Simulation summary

HSE06+D3 gives InFBrI (R3m) a volume of 25 Å³ per atom.

PET-OMat-S+D3(BJ) (machine-learned potential) predicts that Sb4Se3 (R-3m, no. 166) has a volume of 27 Å³ per atom.

SevenNet-l3i5 (machine-learned potential) predicts that Mo3Ge2Si4 (C222, no. 21) has a volume of 14 Å³ per atom.

rVV10 predicts that BiSI (P3m1) has a volume of 33 Å³ per atom. Experiment gives BiSI (Pnma) a volume of 29.62 Å³/atom (diffraction).